- strontium tin arsenide SrSnAs [P2_1/m, monoclinic]: GGA-PBEsol volume 28 Å^3/atom
- aluminum antimonide AlSb [F-43m, cubic], uniaxially strained by +1% along [110]: PET-MAD-S 1.6 (machine-learned potential) frequency of the lowest Γ-point optical mode (negative values denote imaginary frequencies) 302.4 cm-1, isotropic average of the lattice thermal conductivity tensor at room temperature 50.34 W m⁻¹ K⁻¹, isotopically pure lattice thermal conductivity κ_pure at room temperature, averaged over x, y and z 51.97 W m⁻¹ K⁻¹ [experimental value: unstrained AlSb (F-43m): thermal conductivity 0.6 W/(cm K) (298 K, lattice part)]
- Sc3As2S [Immm, orthorhombic], -1% (100) biaxial strain: rSCAN theoretical band gap 0.0 eV
- beryllium oxide BeO [Pm-3n, cubic]: GGA-PBEsol frequency of the lowest Γ-point optical mode (negative values denote imaginary frequencies) 323.2 cm-1, isotropic average of the lattice thermal conductivity tensor at room temperature 66.35 W m⁻¹ K⁻¹, isotopically pure lattice thermal conductivity κ_pure at room temperature, averaged over x, y and z 66.50 W m⁻¹ K⁻¹ [experimental value: BeO (alpha, P63mc): thermal conductivity 272 W/(m K) (300 K)]
- AgNbO3 [P4mm]: LDA volume 12 Å^3/atom [experimental value: AgNbO3 (Pbcm): volume 12.15 Å³/atom (292 K, diffraction)]
- LuPtP [P-6m2], on the lattice of YPtP: r2SCAN+SOC density of states N(E) averaged over approximately E_F ± 0.2 eV 0.337 states/eV per atom, mean magnitude of the group velocity on the Fermi surface 6.359 10⁵ m/s
- hafnium zirconium tin carbide Hf3ZrSn2C2 [P3m1, trigonal]: r²SCAN theoretical band gap 0.0 eV
- EuOH [R-3m, rhombohedral], -1.5% (0001) biaxial strain: PET-OMat-S (machine-learned potential) volume 14 Å^3/atom
- rubidium potassium thallium bromide Rb2KTlBr4 [P2/m, monoclinic]: N12 effective mass of electrons 0.60 m_e
- zirconium telluride ZrTe2 [C2/m, monoclinic]: r²SCAN (remark: without LO-TO splitting) highest optical phonon frequency at Γ 217 cm-1
- zinc mercury tungsten oxide Zn3HgW2O8 [P1, triclinic], uniaxially strained by +1.2% along [001]: GGA-PBEsol theoretical direct band gap 1.291 eV
- TaPdIn [Cmcm]: r2SCAN+D3(BJ)-ATM density of states N(E) averaged over approximately E_F ± 0.2 eV 0.374 states/eV per atom
- BaCdPb [P63/mmc]: GGA-PBEsol theoretical band gap 0.0 eV
- Ir-Ni compound Ir2Ni [P-3m1, trigonal], uniaxially strained by +1% along [11-20]: MACE-MPA-0 (machine-learned potential) (remark: without LO-TO splitting) highest optical phonon frequency at Γ 222 cm-1
- Ag2CuAl9 [P-3m1]: PET-OMat-S (machine-learned potential) frequency of the lowest Γ-point optical mode (negative values denote imaginary frequencies) 43.60 cm-1
- Y-Sc-Zn-Ga compound YScZn2Ga2 [P-3m1, trigonal]: GGA-PBEsol density of states N(E) averaged over approximately E_F ± 0.2 eV 0.550 states/eV per atom, G_VRH 63.61 GPa, Hill-averaged Young's modulus 153.5 GPa, elastic stiffness c11 191.2 GPa, elastic stiffness c12 51.18 GPa, elastic stiffness c13 50.03 GPa